When Zr2TiN in Immm, #71 is calculated with r2SCAN, the volume per atom is 16.9 Å³ per atom.

In the lab, Be2(BO3)(OH) (Pbca) shows a volume of 8.26 Å³/atom (diffraction). We ran r2SCAN+rVV10 on Be2(BO3)(OH) in C2, #5 and found that its volume per atom is 8.8 Å³ per atom.

When Be2AlPN4 in P-4m2, #115 is calculated with r2SCAN, the volume per atom is 8.5 Å³ per atom.

We ran r2SCAN+rVV10 on Cr2InAs3 in Cmc2_1, #36 and found that its volume per atom is 18.7 Å³ per atom.

When BaYGe2 in P2_1/c, #14 is calculated with r2SCAN, the volume per atom is 28.2 Å³ per atom.

We ran r2SCAN on HfTaMoFe6 in I4_1md, #109 and found that its volume per atom is 13.7 Å³ per atom.

When Hf2GeO2 in P-1, #2 is calculated with r2SCAN, the volume per atom is 15.2 Å³ per atom.

When YHf3N3 in R3m, #160 is calculated with r2SCAN, the volume per atom is 14.0 Å³ per atom.

We ran r2SCAN on Ba2PdTeO6 in I4/m, #87 and found that its volume per atom is 14.5 Å³ per atom.

When Nb3N4 in Pnnm, #58 is calculated with r2SCAN, the volume per atom is 11.6 Å³ per atom.

We ran r2SCAN on K3LiGe4 in Pnma, #62 and found that its volume per atom is 29.2 Å³ per atom.

When ScRu3Au in Pc, #7 is calculated with r2SCAN, the volume per atom is 15.7 Å³ per atom.

We ran r2SCAN+D4 on Sb2Po2Se in R-3m, #166 and found that its volume per atom is 32.4 Å³ per atom.

We ran r2SCAN on SrYGaTe4 in P-1, #2 and found that its volume per atom is 36.7 Å³ per atom.

When SrLa2CuO5 in P4/mbm is calculated with r2SCAN, the volume per atom is 14.8 Å³ per atom.

When BiRu2O5 in P2/m, #10 is calculated with r2SCAN+rVV10, the volume per atom is 12.0 Å³ per atom.

We ran r2SCAN+rVV10 on PtSe in R-3m, #166 (without spin polarization) and found that its volume per atom is 19.6 Å³ per atom.

We ran r2SCAN+U on BaCr2RuO6 in P2/m, #10 and found that its volume per atom is 14.2 Å³ per atom.

When FeVS2 in C2/c, #15 is calculated with r2SCAN+rVV10, the volume per atom is 15.3 Å³ per atom.

We ran r2SCAN+rVV10 on Sn2Sb2Te5 in C2/m and found that its volume per atom is 32.8 Å³ per atom.

We ran r2SCAN on Ba2Y2S5 in P-1, #2 and found that its volume per atom is 29.3 Å³ per atom.

When Cs5KAsI3 in P2_1, #4 is calculated with r2SCAN, the volume per atom is 51.5 Å³ per atom.

We ran r2SCAN on BaCoTe3 in P2_1/c, #14 and found that its volume per atom is 32.2 Å³ per atom.

When Mn4Te5 in I4/m is calculated with r2SCAN, the volume per atom is 26.2 Å³ per atom.